Computed values

r2SCAN+rVV10 predicts that KBH4 (potassium tetrahydroborate) (space group P63mc) has a V/N of 11.2 A^3/atom. As measured, KBH4 (P42/nmc) has a volume of 12.01 Å³/atom (diffraction). PBEsol, at 300 K with vibrations predicts that ZrPtSi (space group F-43m) has a mean atomic volume at T = 300 K from the PBEsol functional with lattice vibrations of 18.77 A^3/atom. In experiments on ZrPtSi (Pnma), the volume is 16.17 Å³/atom (295 K, diffraction).